YAgTe2 (P-421m), (100) surface, 17.3 Å film by HSE06 hybrid DFT => valence band maximum below the vacuum level 5.7 eV
trigonal CdH₂O₂ (#164), two-dimensional structure, 3-layer-thick film by HSE06@PBE => valence band maximum below the vacuum level 5.6 eV
alpha-GeSe, two-dimensional structure, 2-layer-thick film by HSE06 hybrid DFT => valence band maximum below the vacuum level 4.8 eV [experiment: GeSe (orthorhombic (GeS-type, Pnma)): ionisation energy 5.47 eV (photoemission)]
rhombohedral ordered InP₀.₆Sb₀.₄(11-20) (#160), film thickness 4.3 Å by GGA-PBEsol => valence band maximum below the vacuum level 5.1 eV
GaAl2Sb3 (P3m1), (11-20) surface, 6.6 Å film by GGA-PBE => valence band maximum below the vacuum level 4.8 eV
WSiC2 (P3m1), (11-20) surface, 4.6 Å film by r2SCAN+rVV10 => valence band maximum below the vacuum level 4.9 eV
orthorhombic ordered Ga₀.₅Al₀.₅N(100) (#31), film thickness 7.9 Å by HSE06@PBE => valence band maximum below the vacuum level 6.6 eV
rhombohedral Li₂SbNbO₆(11-20) (#148), film thickness 7.8 Å by GGA-PBE => valence band maximum below the vacuum level 7.0 eV
rhombohedral tin zinc sulfide (SnZnS₂) (#160), two-dimensional structure, 4-layer-thick film by rev-vdW-DF2 (remark: doubtful) => valence band maximum below the vacuum level 4.8 eV
NaLaTe2 (R-3m), (10-10) surface, 4.0 Å film by GGA-PBEsol => valence band maximum below the vacuum level 4.5 eV
β-Si₃N₄(0001) (#176), film thickness 7.3 Å by GGA-PBE => valence band maximum below the vacuum level 5.8 eV
lautite (CuAsS), (100) surface, film thickness 11.3 Å by rSCAN => valence band maximum below the vacuum level 4.5 eV
B₆C₃SeS₂, neutral Se on the S site (Se_S) in a sheet, 36-atom host supercell by vdW-DF2 (remark: doubtful) => valence band maximum below the vacuum level 5.0 eV
WSeTe, two-dimensional structure by r2SCAN meta-GGA (remark: doubtful) => valence band maximum below the vacuum level 4.7 eV
lonsdaleite (C) (#194), (10-11) surface, film thickness: 4.8 Å, termination: H by optB88-vdW => valence band maximum below the vacuum level 4.2 eV
HfS2 (P63/mmc), sheet, 1 layer by DFT-LDA => valence band maximum below the vacuum level 7.0 eV
Sn3Se2S2O2, sheet by GGA-PBE => valence band maximum below the vacuum level 6.3 eV
YPO₄, (100) thin film, about 10 Å thick, with selenium in place of the outermost oxygen by GGA-PBEsol => valence band maximum below the vacuum level 4.6 eV
γ-PbCsBr₃(010), film thickness 4.7 Å by GGA-PBE => valence band maximum below the vacuum level 6.3 eV [experiment: PbCsBr3 (Pnma): ionisation energy 5.91 eV (film, UPS)]
chalcopyrite CuInSe2 (I-42d), (110) surface, 8.2 Å film by DFT-LDA => valence band maximum below the vacuum level 5.3 eV [experiment: CuInSe2 (I-42d): ionisation energy 5.65 eV (single crystal, (011) face, photoelectron spectroscopy)]
rhombohedral yttrium aluminum oxide (YAlO₃) (#167), (11-20) surface, film thickness 8.0 Å by RPBE => valence band maximum below the vacuum level 6.1 eV
SnGeSe2 (Pmc21), sheet, 2 layers by r2SCAN+rVV10 (remark: doubtful) => valence band maximum below the vacuum level 4.9 eV
hexagonal hafnium carbide (HfC) (#186), (10-10) surface, film thickness 9.8 Å by HSE06 hybrid DFT (remark: doubtful: the step to a band edge, which was taken from another method's bands, may not hold here) => valence band maximum below the vacuum level 3.7 eV
monoclinic HfO₂(001), film thickness 10.3 Å by GGA-PBE => valence band maximum below the vacuum level 7.1 eV
rhombohedral barium tin fluoride (BaSnF₆) (#148), (11-20) surface, film thickness 11.4 Å by r2SCAN meta-GGA => valence band maximum below the vacuum level 9.7 eV
trigonal ordered In₀.₅Al₀.₅P(11-20) (#156), film thickness 18.0 Å by PW91 => valence band maximum below the vacuum level 5.3 eV
cubic BN(110) (#216), film thickness 9.0 Å by GGA-PBEsol => valence band maximum below the vacuum level 6.7 eV
calcium molybdenum oxide (CaMoO₄), (001) thin film, about 8 Å thick, with selenium in place of the outermost oxygen by r2SCAN meta-GGA => valence band maximum below the vacuum level 6.0 eV
4H-SiC(10-10), film thickness: 8.0 Å, termination: H by GGA-PBE => valence band maximum below the vacuum level 5.0 eV
barium telluride (BaTe), (110) thin film, about 10 Å thick, with cadmium in place of the outermost barium by WC => valence band maximum below the vacuum level 5.7 eV
rhombohedral ordered In₀.₅Ga₀.₅Se (#160), two-dimensional structure, 2-layer-thick film by DFT-LDA (remark: doubtful) => valence band maximum below the vacuum level 5.9 eV
GaAlAsSb (R3m), (11-20) surface, 8.4 Å film by rSCAN => valence band maximum below the vacuum level 5.2 eV